MgO (F-43m) by GW (G0W0@PBE) => computed band-gap energy 5.61 eV; vs experimental value: MgO (magnesia, Fm-3m): band gap 7.8 eV
RhCuAl2 (Fm-3m) by SCAN (remark: doubtful: it includes the strain energy of another functional's geometry) => formation energy per atom -0.80 eV atom⁻¹
SnSi5C6 (P3m1), -4.5% biaxial strain in the (0001) plane by GFN1-xTB (tight binding) => hole effective mass mh* harmonically averaged over directions 1.267 m_0
HfTiO4 (hafnium titanate) (I-4m2), under biaxial strain of +2% in the (001) plane, other dimensions fixed by PBEsol (remark: without LO-TO splitting) => highest optical phonon frequency at Γ 622 cm⁻¹
AgCuPtSn (F-43m) by rSCAN => electronic DOS in a window of about ±0.2 eV centered on the Fermi energy 0.321 states/eV per atom, ⟨vF⟩ 10.33 10⁵ m/s
Hf2NiCu (Amm2), -1% biaxial strain in the (001) plane by PBEsol => electronic DOS in a window of about ±0.2 eV centered on the Fermi energy 0.975 states/eV per atom, ⟨vF⟩ 2.183 10⁵ m/s, strain energy per atom 2.608 meV per atom
TiBiFe2O6 (R3), uniaxially strained by -0.75% along [11-20] by PBE (remark: doubtful: the cells may differ in a second way, such as a distortion that only some of them made, so their differences needn't come from the stated change) => V/N 11.8 Å3/atom
MoSeS (molybdenum sulfoselenide) (P-3m1), under biaxial strain of +2.4% in the (0001) plane by GLLB-SC => computed band-gap energy 0.81 eV; vs experimental value: MoSeS (P3m1): optical gap 1.78 eV (film, 1 layer, 0 K, photoluminescence of the neutral exciton)